Simulation summary

Zr4NiGa (I422), (100) surface, 6.7 Å film by DFT (LDA) (remark: doubtful: it includes the strain energy of another functional's geometry) => surface energy 2.04 J/m²
Cs2AlH3F2 (Amm2) by hybrid DFT (HSE06) => density 3.352 g/cm³, mean distance to the nearest neighbour 2.094 Å, lattice constant a 3.939 Å, lattice constant b 9.122 Å, lattice constant c 9.206 Å, mean distance from F to its nearest neighbour 1.896 Å
Y3RhZn2 (P4/mmm), neutral Y vacancy (14-fold site), 24-atom cell, from the pure elements by DFT-PBEsol => formation energy 2.20 eV
orthorhombic CaZrO3(001) slab (Pnma), t_film = 5.6 Å by r2SCAN+rVV10 => surface energy 1.47 J/m²
K2HfH6 (P-62m), (10-10) surface, 10.9 Å film by PET-OMAD-S (machine-learned potential) => surface energy 0.43 J/m²
MoRu2, slab cut parallel to the (0001) plane, approximately 13 Å thick, with Co on the outermost Ru sites by HSE12s (remark: doubtful) => work function 3.60 eV
Mg5RhCu4 (P4/mmm), neutral magnesium on the copper site (Mg_Cu) (14-fold site), 40-atom simulation cell, with respect to the elemental phases by r2SCAN+SOC (remark: doubtful: it includes the strain energy of another functional's geometry) => formation energy 0.39 eV
ThNiSi(110) slab (I4_1md), t_film = 5.7 Å by DFT-PBEsol => density of states within about 0.2 eV of the Fermi level 0.936 states/eV per atom
Bi4STe4Se (Cm) by PBEsol+D3(BJ) => hole mass (harmonic mean over directions) 0.205 m_e
Cs2Ba2AsSb (P4mm) by DFT (r2SCAN) => calculated band gap 1.31 eV
SnGe2C3Si2 (P1) by SevenNet-0 (machine-learned potential) => longitudinal speed of sound in a polycrystal 6.495 km/s, transverse speed of sound in a polycrystal 3.346 km/s, elastic Debye temperature 459.9 K
Cu14ZnIn (P4/mmm) by DFT-PBEsol => density of states within about 0.4 eV of the Fermi level 0.300 states/eV per atom
gamma′-Ni3Al (Pm-3m) by DFT (r2SCAN) => density of states within about 0.2 eV of the Fermi level 0.583 states/eV per atom, mean Fermi velocity 3.103 10⁵ m/s, spin polarisation near the Fermi level -63.93 %, largest spin moment on one atom 0.326 μB; vs lab value: ordered moment 0.075 μB (cubic Cu3Au type (L1_2), for Ni, magnetisation)
Sc3CoIn2(110) slab (P4/mmm), t_film = 9.0 Å by vdW-DF2 => density of states within about 0.2 eV of the Fermi level 0.873 states/eV per atom, largest spin moment on one atom 0.888 μB
CuBi3O6 (P2/m) by HSEsol => electron effective mass 1.27 electron masses
BaIr2Sn2 (Cmme), aluminum incorporated on the tin sublattice (Al_Sn) (4-fold site), on 1 of 12 sublattice sites by DFT (r2SCAN) => substitution energy -0.36 eV